First-principles data

We ran DFT-PBE on L12 Au₃Pd and found that its formation energy per atom is -0.08 eV/atom. As measured, Au3Pd (alloy, Fm-3m) has a formation enthalpy of -32 kJ/mol (298 K, direct reaction calorimetry).

We ran DFT-PBE on Li2O (Fm-3m) (+1.2% biaxial strain in the (001) plane) (remark: without LO-TO splitting) and found that its highest optical phonon frequency at Γ is 528 cm⁻¹. In experiments on unstrained Li2O (antifluorite, Fm-3m), the highest zone-centre phonon is 520 cm⁻¹ (powder, Raman spectroscopy).

We ran SCAN on NbRuS₄ (P6̄m2) (remark: doubtful: it includes the strain energy of another functional's geometry) and found that its formation energy per atom is -0.73 eV/atom.

We ran HSE06@PBE on a 2D sheet of HfSSe (+0.8% uniaxial strain along a shortest lattice vector) and found that its conduction band minimum below the vacuum level is 4.58 eV.

We ran DFT (LDA) on ZnIn2SiO6 (I4/m) (remark: doubtful) and found that its harmonic mean of the directional hole effective masses is 1.365 m_0.

When AlN₅Ti₄ (R3̄m) is calculated with MACE-MPA-0 (machine-learned potential), the atomic volume is 9.4 Å³/atom.

We ran DFT-r2SCAN on CuNbO3 (R-3c) and found that its formation energy per atom is -2.15 eV/atom.

We ran DFT-PBEsol on Br₃Cl₃Cs₂Ti (R3m) and found that its lattice parameter along the a axis is 7.395 angstrom, its cell length c is 18.02 angstrom, its crystal density is 3.852 g/cm³, its average nearest-neighbor distance is 2.693 angstrom, its minimum first-shell distance around Br is 2.522 angstrom and its longest Br bond length in the first coordination shell is 2.522 angstrom.